DFT results

| formula | space group | system | functional | calculated smallest valence-to-conduction band gap at the same k-point [eV] | observed |
|---|---|---|---|---|---|
| ordered NaInS₁.₅Se₀.₅ | C2 | - | r2SCANh | 2.965 | NaInS1.5Se0.5 (alloy, R-3m): band gap = 2.89 eV (optical reflectance) |
| wurtzite MgSe | P63mc | - | hybrid DFT (HSE06) | 3.646 | MgSe (zincblende, F-43m): band gap = 4.0 eV |
| 3R-indium monoselenide | - | - | MVS | 1.704 | smallest direct gap = 1.35 eV (rhombohedral) |
| Cd₂GeO₄ (cadmium orthogermanate) | C2/m | - | HISS+SOC | 3.000 | - |
| C6H4ClNO2 | P1 | - | HSE06+D3(BJ) | 4.633 | - |
| CsAuCdSe₂ (cesium gold cadmium selenide) | Cmme | +0.75% biaxial strain parallel to (001) | RS-DDH | 3.556 | - |
| BiTaO₄ (bismuth tantalate) | I4₁/a | - | HLE16 | 3.726 | BiTaO4 (P-1): band gap = 3.06 eV (powder, UV-vis diffuse reflectance) |
| ordered In₀.₅Al₀.₅N | R3̄m | under biaxial strain of +1.6% in the (112̄0) plane, other dimensions fixed | mTASK | 3.040 | In0.5Al0.5N (alloy, wurtzite, P63mc): optical gap = 2.56 eV (film, sputtered on sapphire, degenerate n-type 10^20-10^21 cm-3, Burstein-Moss shifted) |
| ScLiSSe | R3m | - | r2SCANh | 3.153 | - |
| PbSnS₃ (lead tin sulfide) | C2/m | lattice parameters set to BaSnS₃ values | HSEsol | 1.258 | unstrained PbSnS3 (orthorhombic, Pnma): band gap = 1.05 eV |
| LiSrAs | P-6m2 | on the lattice of LiSrP | QSGW | 2.076 | - |
| α-silver gallium oxide | - | - | DD-r2SCANH | 3.681 | AgGaO2 (Pna21): band gap = 2.19 eV (powder) |
| PbHg₂ZnS₄ (lead mercury zinc sulfide) | R3m | lattice parameters set to CdHg₂ZnS₄ values | hybrid DFT (HSE06) | 1.709 | - |
| InAl3As4 | P3m1 | - | hybrid DFT (HSE06) | 1.804 | - |
| ordered AlP₀.₆As₀.₄ | C2 | - | DFT (PBEsol) | 1.762 | - |
| Cs₂HgPbSe₄ (cesium mercury lead selenide) | I4̄ | - | DD-r2SCANH | 1.451 | - |